DFT results

MS0 gives AlOsMoLi (space group F-43m) ((001) biaxial strain, ε = -2.4%) a computed energy band gap of 0.00 eV.

HSE12s gives 1T-tin(IV) selenide ((0001) in-plane biaxial strain of +3%, no out-of-plane cell relaxation) a computed energy band gap of 1.22 eV. Measurements on unstrained SnSe2 (CdI2 type (C6), P-3m1) find a band gap of 1.0 eV (indirect).

HISS predicts that Cs3BO3 (space group P63/m) has a computed energy band gap of 2.57 eV.

HSE12s gives MgNi2Al (space group P4/mmm) (+0.75% uniaxial strain along [110]) a computed energy band gap of 0.00 eV.

HSE predicts that ZnAgPdBa (space group R3m) has a computed energy band gap of 0.00 eV.

HSE predicts that cuprous chromite (space group Cmcm) (uniaxial [100] strain of +3%) has a computed energy band gap of 3.23 eV. In the lab, unstrained CuCrO2 (R-3m) shows a band gap of 3.2 eV.

HSE12s gives CoIrSr2Si2 (space group P-4m2) a computed energy band gap of 0.00 eV.

DD-r2SCANH predicts that h-yttrium indium oxide has a computed energy band gap of 4.55 eV. Experimentally, it has a band gap of 3.8 eV (powder, diffuse reflectance edge).